Simulation summary

We ran DFT-r2SCAN on Sr2RhH5 (space group I4mm) and found that its volume per atom is 13.8 Å3/atom. When LaAlO3 (space group #74) is calculated with DFT-r2SCAN, the volume per atom is 10.9 Å3/atom. As measured, LaAlO3 (Pm-3m) has a volume of 11.08 Å³/atom (diffraction). When ordered YP0.8Sb0.2 (space group #166) is calculated with PET-OMat-S (machine-learned potential), the volume per atom is 24.0 Å3/atom. We ran DFT-r2SCAN on Zr2FeIn (space group P4/mmm) (remark: doubtful: it relaxed to a cell whose proportions differ from the given one's by over 8%) and found that its volume per atom is 19.5 Å3/atom. When Zn6Hg2S6TeSe (space group Imm2) is calculated with PET-OMAD-S (machine-learned potential), the volume per atom is 22.0 Å3/atom. We ran revTPSS on CaPbTeS (space group #123) and found that its volume per atom is 29.6 Å3/atom. We ran DFT-HSE06 on Ca6Sn2NF (space group Fm-3m) and found that its volume per atom is 23.7 Å3/atom. When SnGeTeS3 (space group #1) is calculated with PBEsol+D3 (remark: doubtful: it relaxed to a cell whose proportions differ from the given one's by over 8%), the volume per atom is 26.4 Å3/atom.